In experiments on MgSe (zinc blende, F-43m), the band gap is 4.05 eV (300 K). Within WC, wurtzite MgSe (P63mc) is found to have a calculated lowest direct bandgap of 2.514 eV. Within QSGW, trigonal HfPtS2Se2 (P3m1) is found to have a calculated lowest direct bandgap of 2.016 eV. Ba3Ca4O7 (Immm) was studied in PBEsol (remark: without LO-TO splitting), where its highest-frequency Γ mode without LO–TO splitting equals 496 cm-1. Within PBEsol+SOC, orthorhombic Nb2WSi6 (C222) is found to have a calculated band gap Eg of 0.00 eV. Within r2SCAN, monoclinic AgScSO5 (C2/c) is found to have an average of the 2 shortest interatomic distances from the Sc site of 1.973 Å. Within r2SCAN+rVV10, tetragonal YAg2Si2 (I4/mmm) is found to have a mean atomic volume of 18.2 Å^3/atom. tetragonal Cd3S2Te (I-4m2) was studied in r2SCAN, where its volumetric mass density equals 5.146 g cm⁻³, its mean NN distance equals 2.610 Å, its lattice parameter a equals 4.343 Å, its unit cell dimension c equals 18.10 Å and its average of the 4 shortest interatomic distances from the Cd site equals 2.648 Å. Experimentally, unstrained TiO2 (rutile, P42/mnm) has a highest zone-centre phonon of 826 cm⁻¹ (B2g, highest Raman-active mode). Within PBEsol, orthorhombic TiO2 (Pna21) (-2% [010] uniaxial strain) (remark: without LO-TO splitting) is found to have a highest-frequency Γ mode without LO–TO splitting of 996 cm-1. tetragonal CaPtAl3 (I4mm) was studied in PBEsol, where its compression modulus equals 84 GPa. Within WC, hexagonal PdIn (P63/mmc) (using the AuIn cell parameters) is found to have a minimum optical phonon frequency ω_min at the Γ point (imaginary modes negative) of 98.78 cm-1. Within HSE06, scheelite-type CaWO4 (pressure: 3 GPa) is found to have a calculated lowest direct bandgap of 5.806 eV. hexagonal AuInSn (P63mc) was studied in AM05, where its formation energy equals -0.14 eV/atom. Within HSEsol, LiSr2AgO4 (P4/mmm) (remark: without LO-TO splitting) is found to have a highest-frequency Γ mode without LO–TO splitting of 623 cm-1. Within r2SCAN, trigonal SnPAsO6 (P312) (using the SnVAsO6 cell parameters) is found to have a minimum optical phonon frequency ω_min at the Γ point (imaginary modes negative) of 92.66 cm-1. Within r2SCAN, rhombohedral Sc3In2Al2N7 (R-3m) ((0001) biaxial strain, ε = +1%) is found to have a calculated lowest direct bandgap of 1.659 eV. Within HSE06, tetragonal ZrHf2Mo (P4/mmm) is found to have a formation energy of 0.08 eV/atom. rhombohedral ScInS2 (R3m) ((0001) biaxial strain, ε = -1.2%) was studied in HSE06, where its out-of-plane strain ε⊥ for the (0001) orientation equals 0.518 %. orthorhombic Nb3Ru6MnFe2 (Immm) was studied in PET-OMat-S (machine-learned potential), where its G_Hill equals 85.25 GPa, its polycrystalline Young's modulus (Hill) equals 227.1 GPa, its maximum phonon frequency at Γ (simulation cell) equals 235.7 cm-1, its mixing energy relative to NbRu2Fe and NbRu2Mn in the Fm-3m structure equals 0.018 meV/atom, its Poisson's ratio (Voigt–Reuss–Hill average) equals 0.332 and its polycrystalline longitudinal elastic wave velocity vl equals 5.883 km s⁻¹. TaRh (P4/mmm) was studied in SG4, where its ρλ perpendicular to the c-axis equals 6.247 10⁻¹⁶ Ω m² and its ρλ along the c-axis equals 6.057 10⁻¹⁶ Ω m². Within HSE12, cubic HfAuIn (F-43m) is found to have a calculated band gap Eg of 0.70 eV. tetragonal LaAu2B2C (I4/mmm) was studied in vdW-DF, where its mean density of states in a window of roughly ±0.2 eV centred on EF equals 0.280 states/eV per atom. RuCuBi2O6 (R3) (at 6 GPa) was studied in PBEsol+DMFT (remark: not the ground state), where its largest screened d-shell local moment in the paramagnetic phase equals 1.546 μB and its largest instantaneous d-shell magnetic moment equals 1.955 μB. rhombohedral ordered Hg0.2Zn0.8S0.8Se0.2 (R3m) was studied in PET-OMAD-S (machine-learned potential), where its minimum optical phonon frequency ω_min at the Γ point (imaginary modes negative) equals 17.80 cm-1. Within r2SCAN, rhombohedral ordered Cd0.6Zn0.4Se0.4Te0.6 (R3m) ((0001) biaxial strain, ε = +1.5%) is found to have a mean atomic volume of 30.5 Å^3/atom. Within r2SCAN, C11b Cr2Al (+1.6% (110) biaxial strain, out-of-plane dimension fixed) is found to have a minimum optical phonon frequency ω_min at the Γ point (imaginary modes negative) of 214.3 cm-1. tetragonal BaPt2Zn4 (I4/mmm) was studied in mBEEF, where its mean density of states in a window of roughly ±0.2 eV centred on EF equals 0.380 states/eV per atom. Experimentally, unstrained YVO4 (I41/amd) has a volume of 13.28 Å³/atom (diffraction). Within r2SCAN, scheelite-type YVO4 (I41/a) (-1% biaxial strain in the (100) plane) is found to have a mean atomic volume of 11.7 Å^3/atom. Within r2SCAN, cubic Hf2PdAu (Fm-3m) is found to have a volumetric mass density of 14.61 g cm⁻³, a mean NN distance of 2.899 Å, a lattice parameter a of 6.696 Å and an average of the 8 shortest interatomic distances from the Hf site of 2.899 Å. Within PBEsol, monoclinic ordered Ba0.5Sr1.5MgP2 (Cm) is found to have a calculated lowest direct bandgap of 1.320 eV. orthorhombic Al2In2NAsSb2 (Fmm2) was studied in HSE06, where its mean atomic volume equals 24.3 Å^3/atom. Zr2Mg (I4/mmm) was studied in PET-OMAD-S (machine-learned potential) (remark: without LO-TO splitting), where its highest-frequency Γ mode without LO–TO splitting equals 231 cm-1. Within PBEsol, MgBePb2As4 (I-4) is found to have a minimum optical phonon frequency ω_min at the Γ point (imaginary modes negative) of 46.54 cm-1.